{"compound": "In3CrF6", "space_group": "R-3", "method": "r2SCAN+U", "average volume per atom [Å³/atom]": 16}
{"compound": "Zr2Te3", "space_group": "C2/m", "method": "r2SCAN+rVV10", "average volume per atom [Å³/atom]": 28}
{"compound": "Ba7CdGa32O56", "space_group": "C2", "method": "DFT-r2SCAN", "average volume per atom [Å³/atom]": 15}
{"compound": "Hf4N3", "space_group": "R3m", "method": "DFT-r2SCAN", "average volume per atom [Å³/atom]": 13}
{"compound": "Ti4WIr3", "space_group": "I4/mmm", "method": "DFT-r2SCAN", "average volume per atom [Å³/atom]": 15}
{"compound": "Co8Rh15TiS32", "space_group": "R3m", "method": "DFT-r2SCAN", "average volume per atom [Å³/atom]": 17}
{"compound": "Ba2CuScO4", "space_group": "P4/mmm", "method": "DFT-r2SCAN", "average volume per atom [Å³/atom]": 17}
{"compound": "delafossite cuprous ferrite", "method": "r2SCAN+U+rVV10", "average volume per atom [Å³/atom]": 11, "observed": "volume 11.41 Å³/atom (diffraction)"}